1. defect pyrochlore silver tantalate: GGA-PBE volume per atom 14.6 Å³/atom; vs experiment: AgTaO3 (R3c): volume = 12.10 Å³/atom (diffraction)
2. B19 IrW: LDA volume per atom 14.5 Å³/atom; vs experiment: volume = 14.78 Å³/atom (diffraction)
3. ordered W<sub>0.25</sub>Mo<sub>0.75</sub>S<sub>2</sub> in P-6m2, no. 187, uniaxial [11-20] strain of +0.75%: GFN1-xTB (tight binding) (remark: doubtful: it relaxed to a cell whose proportions differ from the given one's by over 8%) volume per atom 17.6 Å³/atom
4. PdNi3GeSi3 in Pm, +2% uniaxial strain along [010]: GGA-PBE volume per atom 13.4 Å³/atom
5. CoCuO<sub>6</sub>Sr<sub>2</sub> in P4/mmm, no. 123, uniaxial [100] strain of -2%: GGA-PBEsol volume per atom 11.0 Å³/atom
6. ordered Cd<sub>0.75</sub>Hg<sub>0.25</sub>S in Pm, no. 6: PBE+D4 volume per atom 25.8 Å³/atom
7. ordered Mo<sub>0.5</sub>W<sub>0.5</sub>S<sub>2</sub> in Cm, no. 8: GFN1-xTB (tight binding) volume per atom 17.2 Å³/atom
8. wurtzite boron nitride: GGA-PBE volume per atom 6.0 Å³/atom; vs experiment: BN (F-43m): volume = 5.91 Å³/atom (diffraction)
9. O<sub>7</sub>TeZr<sub>4</sub> in Pmm2, no. 25, uniaxial [010] strain of +2.4%: GGA-PBEsol volume per atom 14.3 Å³/atom
10. Ge<sub>4</sub>PbSiTa<sub>2</sub> in P-42m, no. 111: PET-MAD-S 1.6 (machine-learned potential) volume per atom 26.0 Å³/atom
11. ordered AlAs<sub>0.5</sub>P<sub>0.5</sub> in P-4m2, no. 115: PET-OMAD-S (machine-learned potential) volume per atom 21.6 Å³/atom
12. HfN<sub>2</sub>Ta in P-6m2, no. 187, uniaxial [0001] strain of +1.5%: r²SCAN volume per atom 11.1 Å³/atom
13. strontium disilicide in R-3m, no. 166: r²SCAN volume per atom 24.2 Å³/atom; vs experiment: SrSi2 (P4332): volume = 23.26 Å³/atom (diffraction)
14. AlMoRu<sub>2</sub> in Fm-3m, no. 225: GGA-PBEsol volume per atom 13.9 Å³/atom
15. AlBIn<sub>6</sub>N<sub>2</sub>P<sub>6</sub> in Imm2, no. 44, uniaxial [010] strain of +0.75%: PET-OMAD-S+D3(BJ) (machine-learned potential) volume per atom 19.7 Å³/atom
16. SSeW in P-6m2, no. 187, P-6m2 atomic arrangement with 7% mixed pairs: PBE+D3(BJ) volume per atom 18.6 Å³/atom
17. NiWO4 in P2/c: r²SCAN volume per atom 10.6 Å³/atom; vs experiment: volume = 10.65 Å³/atom (diffraction)
18. ordered MnSe<sub>0.5</sub>Te<sub>0.5</sub> in P-6m2, no. 187, (0001) in-plane biaxial strain of +0.8%: GGA-PBE volume per atom 21.3 Å³/atom
19. K in Im-3m: GGA-PBE (remark: doubtful) volume per atom 73.7 Å³/atom; vs experiment: volume = 72.23 Å³/atom (78 K, diffraction)
20. Al<sub>2</sub>Mo in I4/mmm, no. 139: vdW-DF-C09 volume per atom 15.3 Å³/atom
21. Ca2SrP2O8 in R-3m, +3.6% uniaxial strain along [0001]: PBEsol+D3(BJ) volume per atom 11.5 Å³/atom
22. titanium dioxide(B) in C2/m, no. 12, (001) in-plane biaxial strain of +3%: PET-OMat-S (machine-learned potential) volume per atom 12.7 Å³/atom; vs experiment: unstrained TiO2 (P42/mnm): volume = 10.39 Å³/atom (300 K, diffraction)
23. Mn2OS in R-3m, spins alternating (10-10) planes: GGA-PBEsol volume per atom 12.7 Å³/atom
24. FeNiPt<sub>2</sub> in P4/mmm, no. 123: GGA-PBE volume per atom 13.7 Å³/atom
25. Ge<sub>2</sub>Si<sub>2</sub>Ti<sub>3</sub>Zr in Pmm2, no. 25: GGA-PBE volume per atom 16.4 Å³/atom
26. Ge<sub>2</sub>Y in P6/mmm, no. 191: PET-MAD-S 1.6 (machine-learned potential) volume per atom 21.4 Å³/atom
27. zinc-blende indium nitride: AM05 volume per atom 16.0 Å³/atom; vs experiment: InN (P63mc): volume = 15.39 Å³/atom (diffraction)
28. Pb<sub>3</sub>Se<sub>4</sub>Sn in Pm-3m, no. 221: GGA-PBEsol volume per atom 27.8 Å³/atom
29. VFe5Co4 in P4/mmm: GGA-PBEsol (remark: doubtful) volume per atom 11.0 Å³/atom
30. Cs<sub>2</sub>O<sub>6</sub>Rb<sub>6</sub>V in P6<sub>3</sub>cm, no. 185: PBE+U volume per atom 30.4 Å³/atom
31. S<sub>3</sub>SeSnW in P3m1, no. 156, (0001) in-plane biaxial strain of +2%: PBE+D3(BJ) volume per atom 20.8 Å³/atom
32. Co<sub>3</sub>Mn in R-3m, no. 166, (0001) in-plane biaxial strain of -1%: GGA-PBEsol volume per atom 10.9 Å³/atom